DFT results

Q: What does r2SCAN+D4 give for PtTe$_{5}$ in C2/m, no. 12?
A: The volume is 29 Å³/atom.

Task: estimate the r2SCAN+D4 result for ThPBr in R$\bar{3}$m, no. 166.
Answer: volume 31 Å³/atom

Task: estimate the r²SCAN result for Al$_{2}$CO in Pna2$_{1}$, no. 33.
Answer: volume 11 Å³/atom

Q: What does r²SCAN give for YbPtGa in Pnma, no. 62?
A: The volume is 19 Å³/atom.

Q: What does r²SCAN give for AgCuBeI$_{4}$ in I$\bar{4}$, no. 82?
A: The volume is 32 Å³/atom.

Task: estimate the r²SCAN result for Ho$_{4}$NiBi$_{3}$ in Pmm2, no. 25 (non-spin-polarized).
Answer: volume 29 Å³/atom

Task: estimate the r²SCAN result for ZnO in F-43m.
Answer: volume 12 Å³/atom
In experiments on ZnO (P63mc), the volume is 11.90 Å³/atom (293 K, diffraction).

Task: estimate the GGA-PBEsol result for Mg$_{2}$Ni$_{2}$Al in I4/mmm, no. 139.
Answer: volume 15 Å³/atom

Task: estimate the r²SCAN result for Rb$_{3}$Mg(PH$_{2}$)$_{2}$(PO$_{4}$) in P$\bar{1}$, no. 2.
Answer: volume 20 Å³/atom

Q: What does r²SCAN give for SmF3 in P-3c1?
A: The volume is 12 Å³/atom.
Experimentally, SmF3 (Pnma) has a volume of 13.00 Å³/atom (diffraction).

Task: estimate the GGA-PBEsol result for TlCu$_{5}$Se$_{3}$ in P2$_{1}$/m, no. 11.
Answer: volume 18 Å³/atom

Q: What does r²SCAN give for As2Fe2U in No. 139 (spin-restricted)?
A: The volume is 15 Å³/atom.

Task: estimate the GGA-PBE result for NaBaH$_{3}$ in R$\bar{3}$c, no. 167.
Answer: volume 16 Å³/atom

Task: estimate the r²SCAN result for MgCu$_{4}$In in F$\bar{4}$3m, no. 216.
Answer: volume 14 Å³/atom

Q: What does rev-vdW-DF2 give for ThW$_{2}$O$_{8}$ in P$\bar{3}$m1, no. 164?
A: The volume is 16 Å³/atom.

Q: What does r²SCAN give for AcGaGe in P3m1, no. 156?
A: The volume is 26 Å³/atom.

Q: What does r²SCAN give for Sm$_{2}$O$_{3}$ in R$\bar{3}$c, no. 167?
A: The volume is 16 Å³/atom.
As measured, Sm2O3 (C2/m) has a volume of 14.97 Å³/atom (diffraction).

Q: What does r2SCAN+rVV10 give for Tl$_{7}$Sm$_{6}$InSe$_{14}$ in R$\bar{3}$, no. 148?
A: The volume is 29 Å³/atom.

Q: What does r2SCAN+rVV10 give for Tl$_{2}$WO$_{4}$ in P$\bar{3}$m1, no. 164?
A: The volume is 19 Å³/atom.

Task: estimate the r²SCAN result for Ru$_{2}$Os$_{10}$B$_{15}$ in Cmcm, no. 63.
Answer: volume 10 Å³/atom

Task: estimate the r²SCAN result for ordered Rb$_{0.8}$K$_{0.2}$F in I4/m, no. 87.
Answer: volume 22 Å³/atom

Task: estimate the r²SCAN result for NaCuH$_{2}$ in I$\bar{4}$2d, no. 122.
Answer: volume 11 Å³/atom

Q: What does HSE give for ZnGeO$_{3}$ in C2/m, no. 12?
A: The volume is 15 Å³/atom.

Q: What does r²SCAN give for Ni2SmP2 in No. 139?
A: The volume is 14 Å³/atom.

Q: What does r²SCAN give for Ca5Pt2Sb in I4/mcm?
A: The volume is 28 Å³/atom.

Q: What does r²SCAN give for orthorhombic BaF2 in Pnma?
A: The volume is 18 Å³/atom.
Experiment gives BaF2 (Fm-3m) a volume of 19.86 Å³/atom (diffraction).

Task: estimate the r²SCAN result for LaRh3B2 in P6/mmm.
Answer: volume 14 Å³/atom
As measured, it has a volume of 13.63 Å³/atom (diffraction).

Task: estimate the GGA-PBEsol result for NaBaAl$_{4}$O$_{6}$N in Pna2$_{1}$, no. 33.
Answer: volume 12 Å³/atom

Task: estimate the r²SCAN result for Zr$_{4}$Cu$_{7}$Al$_{4}$ in P$\bar{4}$3m, no. 215.
Answer: volume 16 Å³/atom

Q: What does rev-vdW-DF2 give for ordered Na$_{0.5}$Li$_{1.5}$O in Pn$\bar{3}$m, no. 224?
A: The volume is 10 Å³/atom.

Task: estimate the r²SCAN result for BaSm$_{2}$MgO$_{5}$ in P4/mbm, no. 127.
Answer: volume 14 Å³/atom

Q: What does r²SCAN give for ErSF in P4/nmm, no. 129?
A: The volume is 16 Å³/atom.
As measured, it has a volume of 15.94 Å³/atom (diffraction).